First-principles data

- LiAgCrF6 [C2/c]: r2SCAN+U V/N 11.9 Å³/atom
- Si2H5Cl2 [P1]: r2SCAN+D4 V/N 17.8 Å³/atom
- perovskite ScCrO3: r2SCAN+rVV10 V/N 9.8 Å³/atom
- Mn7As8 [P-3m1]: DFT-r2SCAN V/N 17.8 Å³/atom
- Heusler DyPd2In: DFT-PBE V/N 19.6 Å³/atom [experiment: volume 18.97 Å³/atom (diffraction)]
- Pd3Zn [I4/mmm]: DFT-r2SCAN V/N 14.5 Å³/atom
- Au4P2S6 [P-1]: optB86b-vdW V/N 22.6 Å³/atom
- OsVF8 [P-1]: r2SCAN+U V/N 12.9 Å³/atom
- Rb2CuInI6 [P1]: r2SCAN+rVV10 V/N 38.8 Å³/atom
- BaPdSn3 [I4mm]: DFT-r2SCAN V/N 27.3 Å³/atom
- Sr4As4O5Se5 [C2]: DFT-r2SCAN V/N 22.7 Å³/atom
- Li2CaThSe4 [Pm]: DFT-r2SCAN V/N 27.0 Å³/atom
- LiAg2VO4 [C2/c]: r2SCAN+rVV10 V/N 13.3 Å³/atom
- CPO2NF2 [I-4]: r2SCAN+D4 V/N 14.2 Å³/atom [experiment: volume 14.95 Å³/atom (135 K, diffraction)]
- CaPdF6 [R-3]: r2SCAN+U V/N 14.2 Å³/atom [experiment: volume 14.18 Å³/atom (diffraction)]
- KCr3O6 [C2/m]: r2SCAN+U V/N 11.8 Å³/atom
- Ca2MoO4 [C2/m]: DFT-r2SCAN V/N 14.6 Å³/atom
- LiScTiO4 [Pmc21]: DFT-r2SCAN V/N 10.8 Å³/atom
- Cu(OH)F [Cc]: DFT-r2SCAN V/N 10.0 Å³/atom [experiment: Cu(OH)F (P21/c): volume 9.87 Å³/atom (diffraction)]
- Tl5Mo6Te8 [Pm], no spin: DFT-r2SCAN V/N 31.2 Å³/atom
- Cs6Tl2Pb7 [P1]: DFT-r2SCAN V/N 52.0 Å³/atom
- Rb2WO4 [Fd-3m]: DFT-PBE V/N 20.6 Å³/atom [experiment: Rb2WO4 (C2/m): volume 20.38 Å³/atom (diffraction)]
- HgTl [Pm-3m]: DFT-r2SCAN V/N 28.2 Å³/atom [experiment: volume 25.64 Å³/atom (diffraction)]
- La2HgZrO6 [Pnnm]: DFT-r2SCAN V/N 16.2 Å³/atom
- MnBO3 [R-3]: r2SCAN+rVV10 V/N 8.9 Å³/atom
- CsMn(OH)4 [P-1]: r2SCAN+rVV10 V/N 11.3 Å³/atom
- Rb2Ag2HfSe4 [C222]: r2SCAN+rVV10 V/N 29.3 Å³/atom
- Mn3Co2NiP3 [Amm2]: DFT-PBE V/N 11.3 Å³/atom
- Mn6Fe3Sb8 [C2]: DFT-r2SCAN V/N 20.1 Å³/atom
- CsCN [R3m]: DFT-r2SCAN V/N 25.4 Å³/atom
- FeTiI4 [P-1]: r2SCAN+U+rVV10 V/N 33.3 Å³/atom
- Sc2Cu2Be15 [C2/m]: DFT-PBE V/N 10.0 Å³/atom